Computed values

| Compound | Functional | Calculated energy band gap [eV] | experimental value |
|---|---|---|---|
| zinc-blende gallium phosphide | HSEsol | 2.20 | band gap = 2.26 eV (300 K) |